{"compound": "W3MoRu2", "space_group": "P4/mmm, No. 123", "method": "DFT (PBEsol)", "N(E) within ~0.2 eV of E_F [states/eV per atom]": 1.131, "ħω_p (directional average) [eV]": 5.480, "in-plane Drude plasma frequency [eV]": 5.345, "intraband plasma energy for polarisation parallel to the c axis [eV]": 5.741, "orientationally averaged ρλ figure of merit [10⁻¹⁶ Ω m²]": 7.245, "basal-plane resistivity scaling figure of merit (ρ_0λ) [10⁻¹⁶ Ω m²]": 7.061}
{"compound": "VWMo2Si8", "space_group": "P4/mmm, No. 123", "method": "PET-OMat-S (machine-learned potential)", "modulus of rigidity (Hill average) [GPa]": 154.9, "E_VRH [GPa]": 368.4, "C11 [GPa]": 339.4, "C12 [GPa]": 139.1, "C13 [GPa]": 97.47, "C33 [GPa]": 431.7}
{"compound": "BaIrSiO6", "space_group": "P312, No. 149", "system": "-1% [11-20] uniaxial strain", "method": "DFT (r2SCAN)", "V/N [A^3/atom]": 13.8}
{"compound": "Al3P2Sb", "space_group": "I-4m2, No. 119", "system": "+2% [001] uniaxial strain", "method": "DFT (r2SCAN)", "V/N [A^3/atom]": 23.4}
{"compound": "cubic CaSiO3 perovskite", "system": "-1% [001] uniaxial strain", "method": "MACE-MPA-0+D3(BJ) (machine-learned potential)", "E_strain [meV atom⁻¹]": 0.962, "stress along the uniaxial loading direction (positive for tension) [GPa]": -3.435}
{"compound": "AgInCl4", "space_group": "I-4, No. 82", "method": "DFT (LDA)", "remark": "doubtful", "orientationally averaged effective hole mass (harmonic average) [mₑ]": 1.248}
{"compound": "Fe3Pt3Sb2As", "space_group": "P-6", "system": "on the lattice of Fe3Ni3Sb2As", "method": "DFT (PBEsol)", "calculated band gap [eV]": 0.00}
{"compound": "PtZn", "space_group": "P4/nmm, No. 129", "method": "optB88-vdW", "V/N [A^3/atom]": 14.9, "experiment": "PtZn (P4/mmm): volume 14.40 Å³/atom (diffraction)"}
{"compound": "Ta2CoP", "space_group": "Amm2, No. 38", "method": "SevenNet-0 (machine-learned potential)", "remark": "doubtful: it relaxed to a cell whose proportions differ from the given one's by over 8%", "bulk modulus [GPa]": 215}
{"compound": "Rh2Ge", "space_group": "P-62m, No. 189", "system": "at the lattice parameters of Pd2Ge", "method": "DFT (r2SCAN)", "⟨d_NN⟩ [Å]": 2.536, "average Rh-site bond length (first coordination sphere) [Å]": 2.720}
{"compound": "CaRuZn2", "space_group": "P4/mmm, No. 123", "method": "PET-OMAD-S (machine-learned potential)", "bulk modulus [GPa]": 90}
{"compound": "Ca2MgZn3", "space_group": "R-3m, No. 166", "method": "vdW-DF3-opt1", "calculated band gap [eV]": 0.00}